DFT results

LDA gives Pb3VPO8 (R3m) a direction-averaged hole mass mh (harmonic mean) of 1.777 m_e. MS2 gives gamma-cuprous chloride (+1.5% (110) biaxial strain) a calculated lowest direct bandgap of 0.596 eV. Measurements on unstrained CuCl (F-43m) find a band gap of 3.4 eV (direct). PBEsol+D3 gives KLaSn2O6 (I-42m) ((001) in-plane biaxial strain of -2.25%, no out-of-plane cell relaxation) a direction-averaged hole mass mh (harmonic mean) of 1.320 m_e, a strain energy of 14.92 meV/atom and an average in-plane stress (tensile positive) of -8.394 GPa. PET-OMAD-S (machine-learned potential) predicts that InGa5N2As4 (Pm) (remark: without LO-TO splitting) has a highest Γ-point phonon frequency of 513 cm^-1. HSE06 predicts that Bi5AsSe3Te3 (P3m1) (remark: doubtful: the k-points may have missed a band edge, or a crossing of bands) has a calculated energy gap of 0.41 eV. r²SCAN predicts that Ti2V2Si3Ni (Pm) (remark: doubtful: it includes the strain energy of another functional's geometry) has a formation energy of -0.53 eV per atom. PBE+D3(BJ) gives Mg6CdZnO8 (C2/m) (remark: doubtful: it includes the strain energy of another functional's geometry) a formation energy of -2.38 eV per atom. rev-vdW-DF2 gives PtReS4 (P2/m) an average of the 3 shortest interatomic distances from the S site of 2.405 angstrom. revPBE+D3(BJ)-ATM predicts that GeSiN2O (P2_1) has a direction-averaged hole mass mh (harmonic mean) of 1.860 m_e. PBEsol gives Cu6AlGe (Pmm2) (-2% (100) biaxial strain) an a-axis length of 4.226 angstrom, a b-axis lattice constant of 5.067 angstrom, a cell length c of 4.401 angstrom, a mass per unit volume of 8.474 g cm⁻³, an avg. NN distance rNN of 2.520 angstrom and a distance from copper to the closest atom in its first coordination shell of 2.513 angstrom. PBE gives La2MoN2O2 (P-6m2) (remark: doubtful) a spin polarisation of the electronic states near the Fermi level of -28.74 %. rSCAN predicts that NiFe (R-3m) has a near-Fermi-level density of states (DOS, window half-width ≈ 0.2 eV) of 0.911 states/eV per atom, a mean Fermi velocity ⟨vF⟩ of 3.598 10⁵ m/s, a spin polarisation of the electronic states near the Fermi level of -70.94 % and a largest local magnetic moment (spin contribution) of 2.865 μB. As measured, Fe0.5Ni0.5 (alloy, Fm-3m) has an ordered moment of 2.6 μB (for Fe, neutron diffraction and magnetometry). PBEsol predicts that Pt2AuAg (P2/m) (+1.5% (001) biaxial strain) has a cell volume per atom of 16.0 A^3/atom. HSE06 predicts that Ba2ScTaO6 (P4/mmm) has a calculated lowest direct bandgap of 2.525 eV. Experiment gives Ba2ScTaO6 (Fm-3m) a band gap of 4.66 eV (powder, diffuse reflectance). PBEsol gives wolframite-type scandium tantalate a formation energy of -3.29 eV per atom. PET-OMat-S (machine-learned potential) gives WVO4 (Cmmm) (remark: doubtful: it relaxed to a cell whose proportions differ from the given one's by over 8%) a cell volume per atom of 11.5 A^3/atom. WC predicts that a free-standing 2D crystal of BaSnSe2Te has a near-Fermi-level density of states (DOS, window half-width ≈ 0.2 eV) of 1.117 states/eV per atom. MACE-MPA-0 (machine-learned potential) predicts that HgMnSeTe (P3m1) has a formation energy of -0.26 eV per atom. SevenNet-l3i5 (machine-learned potential) predicts that B2 AlRu (Pm-3m) (uniaxially strained by -2% along [111]) has a lowest zone-center optical phonon frequency (negative if imaginary) of 223.8 cm^-1. PBE predicts that CoPd (R-3m) (-0.75% (10-10) biaxial strain) has a near-Fermi-level density of states (DOS, window half-width ≈ 0.2 eV) of 1.169 states/eV per atom, a mean Fermi velocity ⟨vF⟩ of 3.354 10⁵ m/s, a spin polarisation of the electronic states near the Fermi level of -76.51 %, a largest local magnetic moment (spin contribution) of 1.927 μB, a strain energy of 1.488 meV/atom and an average in-plane stress (tensile positive) of -2.417 GPa. Experiment gives unstrained CoPd (phase not stated) an ordered moment of 2 μB (for Co, neutron diffraction). PBE predicts that rutile-type silicon dioxide (at a pressure of 5 GPa) has a bulk elastic modulus of 295 GPa. Experiment gives SiO2 (stishovite, P42/mnm) at ambient pressure a bulk modulus of 305 GPa (adiabatic). PBEsol predicts that SiSn (Fmmm) ((010) in-plane biaxial strain of -3.6%, no out-of-plane cell relaxation) (remark: without LO-TO splitting) has a highest Γ-point phonon frequency of 485 cm^-1. PBE+D3(BJ) predicts that Mg3ZnO4 (Pm-3m) (under +1.2% shear between [001] and [110]) has a strain energy of 0.497 meV/atom and a shear stress of 1.417 GPa. PBEsol predicts that Hf2TiNbN4 (Pmmm) has a near-Fermi-level density of states (DOS, window half-width ≈ 0.2 eV) of 0.384 states/eV per atom. PBE predicts that Fe3CoNi2 (C2/m) (uniaxially strained by -1% along [001]) has a near-Fermi-level density of states (DOS, window half-width ≈ 0.2 eV) of 0.872 states/eV per atom, a spin polarisation of the electronic states near the Fermi level of -59.20 %, a largest local magnetic moment (spin contribution) of 2.630 μB, a strain energy of 0.837 meV/atom and an axial stress under uniaxial loading (tensile positive) of -2.434 GPa. PBE gives SrCaAl2O6 (P4/mmm) (uniaxially strained by -0.75% along [001]) an avg. transverse strain εT of 0.195 %. MEAM (force field) gives Mn2CoNi (Pmmm) an isotropic shear modulus μ (Hill approximation) of 61.76 GPa and a Hill-averaged Young's modulus of 165.6 GPa. PBEsol gives δ-titanium dihydride (Fm-3m) (uniaxially strained by -1.2% along [111]) a cell volume per atom of 7.0 A^3/atom. When unstrained TiH2 (Fm-3m) is measured, the volume is 7.25 Å³/atom (diffraction). r²SCAN predicts that δ-hafnium mononitride has a bulk elastic modulus of 284 GPa. In experiments on it, the bulk modulus is 260 GPa. r²SCAN predicts that double perovskite Cs2AgInF6 has a mass per unit volume of 5.385 g cm⁻³, an avg. NN distance rNN of 2.349 angstrom, an a-axis length of 9.058 angstrom and an average of the 2 shortest interatomic distances from the F site of 2.264 angstrom. PBE gives SnZnSeTe (P3m1) an electron band mass of 0.33 m_e. HSE06@PBE gives a sheet of Ga4TeSeS2 (remark: doubtful) a conduction band minimum below the vacuum level of 3.50 eV.